Q: What does hybrid DFT (HSE06) give for ZrSnSe3 [Pnma]?
A: The computed bandgap energy is 1.19 eV.
Experiment gives it a band gap of 1.0 eV (orthorhombic needle-like phase, single crystal, 300 K, spectroscopic ellipsometry).

Task: estimate the r²SCAN+rVV10 result for Na3Sb2Te3 [R3] (no spin).
Answer: atomic volume 34.1 Å^3/atom

Q: What does DFT (r2SCAN) give for spinel Mg2SiO4?
A: The magnetic moment is 0.00 Bohr magnetons per atom.

Task: estimate the DFT (r2SCAN) result for RuIn6O12 [R-3] (remark: the magnetic order is undecided).
Answer: largest atomic magnetic moment 1.05 μ_B, spontaneous magnetization 0.10 T and min(E_non-FM) − EFM 2 meV per magnetic atom

Task: estimate the r²SCAN+rVV10 result for PaON [Pnma] (ISPIN = 1).
Answer: ΔHf -2.89 eV/atom

Q: What does hybrid DFT (HSE06) give for AuPH [R-3m]?
A: The computed Eg^dir is 2.43 eV.

Q: What does r²SCAN+D4 give for AlHg4Br4 [P-1]?
A: The computed Eg^dir is 0.28 eV.

Q: What does DFT (r2SCAN) give for AlCa2LiSi2 [Pmc21]?
A: The shear elastic modulus is 44.3 GPa and the E is 104 GPa.

Task: estimate the HSEsol result for MgNaSb [P4/nmm].
Answer: computed Eg^dir 1.72 eV, mass per unit volume 3.46 g/cm³ and signed distance to the hull of all other phases (positive above) -119 meV atom⁻¹

Task: estimate the DFT (r2SCAN) result for LuAu2Sn [Fm-3m].
Answer: bulk modulus B0 105 GPa

Q: What does optB86b-vdW give for LiAuO2H2 [Pccm]?
A: The magnetic moment is 0.00 Bohr magnetons per atom.

Q: What does DFT (r2SCAN) give for Ni4SrO5 [R-3m]?
A: The atomic volume is 10.2 Å^3/atom.